## tetragonal BaS₃ (100)/orthorhombic K₂PtS₂ (011) interface
r2SCAN+rVV10 with HSE06 band edges results
valence-band edge of BaS₃ above that of K₂PtS₂: -1.41 eV
conduction-band edge of BaS₃ above that of K₂PtS₂: -1.36 eV

## Mo(110) on ZnAl2O4(001) (spinel structure)
r2SCAN+rVV10 results
remark: this method failed a lab check: a work of adhesion's change between two substrates
W_sep: 1.24 J/m2
interfacial work of adhesion (bounded above by 2γ of the metal): 1.24 J/m2
contact angle (CA): 129 degrees

## Pm-3m Ca3SnO(110) on F-43m GaSb(110)
r2SCAN+rVV10 with HSE06 band edges results
valence-band edge of Ca₃SnO above that of GaSb: 0.358 eV
conduction-band edge of Ca₃SnO above that of GaSb: -0.0156 eV

## monoclinic Ta₂O₅ (110) covered by fcc Al (100), fit 3
r2SCAN+rVV10 results
minimum interfacial distance: 1.78 Å
interface dipole barrier: 0.853 eV

## fluorite CaF₂ (110) covered by cubic ScPt₃ (100), fit 4
r2SCAN+rVV10 with HSE06 band edges results
remark: this method failed a lab check: a barrier's change between two metals on one substrate
φBn: 2.81 eV
φBp: 6.69 eV

## hexagonal SrIn₂P₂ (101̄0) covered by hexagonal MnSb (101̄0)
r2SCAN+rVV10 results
remark: this method failed a lab check: work of separation
W_sep: 0.554 J/m2

## hexagonal WS₂ (0001) covered by hexagonal Mo₂GaC (0001)
r2SCAN+rVV10 results
minimum interfacial distance: 2.42 Å
interface dipole barrier: 0.323 eV

## cubic BaS (100) covered by α2-Ti₃Al (101̄0)
r2SCAN+rVV10 results
remark: this method failed a lab check: work of separation
W_sep: 1.65 J/m2

## columbite CaNb₂O₆ (100)/tetragonal Zr₃GeO₈ (101) interface
r2SCAN+rVV10 with HSE06 band edges results
valence-band edge of CaNb₂O₆ above that of Zr₃GeO₈: 0.216 eV
conduction-band edge of CaNb₂O₆ above that of Zr₃GeO₈: -0.214 eV

## P42/nmc ZrO2(001) on Fm-3m GeTe(100)
r2SCAN+rVV10 with HSE06 band edges results
valence-band edge of ZrO₂ above that of GeTe: -4.57 eV
conduction-band edge of ZrO₂ above that of GeTe: 0.837 eV

## intermetallic CoBe₃ (I4/mmm)
r2SCAN+rVV10 results
work of adhesion to Mg(0001) (r2SCAN+rVV10): 2.79 J/m2
adhesion-to-cohesion ratio for contact with magnesium (0001) at the r²SCAN-rVV10 level: 1.972

## I4/mmm Na4OI2(001) on Pm-3m BaSnO3(100)
r2SCAN+rVV10 results
W_sep: 0.403 J/m2
minimum interfacial distance: 2.46 Å
interface dipole barrier: 0.108 eV

## Fm-3m Al(111) on P3121 BaZnO2(0001), fit 2
r2SCAN+rVV10 with HSE06 band edges results
remark: this method failed a lab check: a barrier's change between two metals on one substrate
φBn: 0.393 eV
φBp: 3.59 eV

## GaPO₄ (gallium phosphate) (P6₂22)
r²SCAN results
calculated min. direct gap: 5.29 eV
lab value: GaPO4 (P3121): band gap = 7.1 eV

## amorphous SiO₂/HfO₂ interface modified by an oxide layer of 50 at.% Ba and 50 at.% Te on a cation basis
r²SCAN results
remark: a learned potential made the glass
Vt shift: -1.04 V
thickness increment Δt: 3.35 Å
formation energy E_f per cation (crystalline oxide reference): -1.11 eV

## monoclinic InTaO₄ (010) covered by trigonal SrZn₂As₂ (0001)
r2SCAN+rVV10 results
W_sep: 0.878 J/m2
minimum interfacial distance: 2.03 Å
interface dipole barrier: 0.170 eV